First-principles data

At the GGA-PBE level, TiAl2 (Cmmm) (-1% [010] uniaxial strain) shows a volume of 15.9 Å³ per atom. In the lab, unstrained TiAl2 (Cmmm) shows a volume of 16.09 Å³/atom (diffraction).

At the r2SCAN meta-GGA level, Ba2ZrTiO6 (Pmm2) (-0.75% [001] uniaxial strain) shows a mean electron effective mass of 1.68 electron masses.

According to r2SCAN meta-GGA, TiTaAl4 (Amm2) (-2% [010] uniaxial strain) has a density of states within about 0.2 eV of the Fermi level of 0.386 states/eV per atom.

According to GGA-PBEsol, Cd4TeSeS2 (Cm) has a formation energy of -0.52 eV per atom.

At the MACE-MPA-0 (machine-learned potential) level, CrMnO4 (Cmmm) shows a lowest optical phonon at the zone centre (negative if imaginary) of 102.5 cm⁻¹.

According to GGA-PBEsol, ZrTa2Nb3N6 (Cm) (+0.75% [001] uniaxial strain) has a longest distance from Nb to its first shell of neighbours of 2.234 Å and a mean transverse strain of -0.185 %.

At the GGA-PBEsol level, PtCoSi2 (Pmn21) shows a density of states within about 0.2 eV of the Fermi level of 0.202 states/eV per atom.

According to DFT-LDA, CdZnSSe (Pmm2) has a volume of 22.9 Å³ per atom.

According to GGA-PBE, SrB6 (Pm-3m) (remark: without LO-TO splitting) has a highest zone-center phonon frequency of 1201 cm⁻¹.

According to vdW-DF, Hf2S2SeTe (Pm) (remark: doubtful: it includes the strain energy of another functional's geometry) has a formation energy of -1.28 eV per atom.

According to PET-MAD-S 1.6+D3(BJ) (machine-learned potential), Al4TeSe2S (P3m1) (remark: without LO-TO splitting) has a highest zone-center phonon frequency of 450 cm⁻¹.

At the r2SCAN meta-GGA level, ordered TiGe0.25Si1.75 (C2) (under +3.6% shear between [001] and [010]) shows a mean distance to the nearest neighbour of 2.525 Å, a shortest distance from Si to its first shell of neighbours of 2.483 Å and a longest distance from Si to its first shell of neighbours of 3.292 Å.